Computed values

| formula | space group | system | functional | calculated bandgap [eV] | measured |
|---|---|---|---|---|---|
| InI (indium monoiodide) | Cmcm | (010) surface plane, slab thickness = 12.4 Å | DFT-PBEsol | 1.31 | - |
| HfTa3O8 | C2/m | - | optB88-vdW | 0.00 | - |
| WMoSe3Te | Pmc2_1 | two-dimensional crystal, 2L | HSE06@PBE | 1.42 | - |
| (11-20)-oriented CuPt-ordered GaAlAs2 surface | R3m | slab thickness = 8.0 Å | HSE06@PBE | 1.66 | - |
| CdCl2 (cadmium dichloride) | Pnnm | (001) surface plane, slab thickness = 7.8 Å | DFT (LDA) | 2.64 | bulk CdCl2 (R-3m): band gap = 6.4 eV (single crystal, near-normal-incidence reflectance) |
| Sb2TeSe2 | - | two-dimensional crystal | HSE06@PBE | 1.14 | - |
| Cd2HgSeTe2 | P3m1 | - | DFT-HSE06 | 0.54 | - |
| HfZr3O8 | P-4m2 | - | PBEsol0 | 6.45 | - |